At the HSE06+D3(BJ) level, In$_{2}$Sb$_{2}$S$_{3}$Se$_{3}$ [R3m, #160] shows a volume of 23.6 Å³ per atom. At the PET-OMat-S (machine-learned potential) level, rock-salt CdO (-1.6% [001] uniaxial strain) shows a volume of 13.6 Å³ per atom. As measured, unstrained CdO (Fm-3m) has a volume of 12.95 Å³/atom (diffraction). At the DFT-r2SCAN level, Ruddlesden-Popper Ba2SnO4 [I4/mmm] (+0.5% uniaxial strain along [001]) shows a volume of 16.5 Å³ per atom. In the lab, unstrained Ba2SnO4 (I4/mmm) shows a volume of 16.17 Å³/atom (diffraction). According to DFT (LDA), HgCd$_{3}$SeTe$_{3}$ [R3m, #160] has a volume of 31.8 Å³ per atom. At the DFT-HSE06 level, LiCuIn2Te4 [I-42m] shows a volume of 31.6 Å³ per atom. At the DFT-r2SCAN level, PtTa$_{4}$ [C2/m, #12] shows a volume of 17.3 Å³ per atom. At the DFT-HSE06 level, moncheite (PtTe$_{2}$) (-2.4% biaxial strain parallel to (0001)) shows a volume of 26.7 Å³ per atom. In the lab, unstrained PtTe2 (P-3m1) shows a volume of 24.43 Å³/atom (diffraction). According to DFT-PBEsol, ZnCdMg$_{2}$Te$_{4}$ [Cm, #8] (-1.5% [010] uniaxial strain) has a volume of 32.0 Å³ per atom. According to DFT-PBEsol, rock-salt InP (-0.5% biaxial strain parallel to (110)) has a volume of 20.2 Å³ per atom. When unstrained InP (F-43m) is measured, the volume is 25.03 Å³/atom (diffraction). At the DFT (LDA) level, SrMg2N2 [P-3m1] shows a volume of 13.7 Å³ per atom. At the DFT-PBEsol level, Ni2Cu2Sn [I4mm] shows a volume of 12.8 Å³ per atom. According to MACE-MPA-0 (machine-learned potential), AlInSe2 [Cm] has a volume of 24.8 Å³ per atom. According to DFT-PBEsol, Mn$_{2}$La$_{2}$O$_{3}$S$_{2}$ [I4/mmm, #139] has a volume of 16.0 Å³ per atom. At the DFT-HSE06 level, Ru$_{2}$ZrHfP$_{2}$ [P$\bar{4}$m2, #115] shows a volume of 17.3 Å³ per atom. At the DFT-PBEsol level, In4AlN5 [R3m] shows a volume of 14.5 Å³ per atom. According to DFT-PBEsol, HfTi2Ga [Pmmm] has a volume of 17.0 Å³ per atom.